Computed values

At the HSE06@PBE level, the (010) surface of ZnAs [Pbca] (11.0 Å film) shows a calculated E$_{gap}$ of 1.31 eV. Measurements on bulk ZnAs (Pbca) find a band gap of 0.9 eV (diffuse reflectance).